Computed values

Formula	Symmetry	Method	Atomic volume [Å3/atom]	expt.
Ce₂Mo₃O₁₀	I4/mmm, No. 139	r2SCAN+U	13	-
Li2RhO3	C2/m	r²SCAN	9	-
MgTiO₂(OH)₂	P2₁/c, No. 14	r2SCAN+D3	8	-
VRhPd₂	P4/mmm, No. 123	r²SCAN	14	-
Ca₂ReH₆	Fm3̄m, No. 225	r²SCAN	11	-
GdBi₃O₆	C2/m, No. 12	r2SCAN+rVV10	18	-
Cu2WO4	I41/a	r2SCAN+U	24	Cu2WO4 (P1): volume 12.58 Å³/atom (diffraction)
Li₂Fe₂MoO₅	C2/m, No. 12	r2SCAN+U	10	-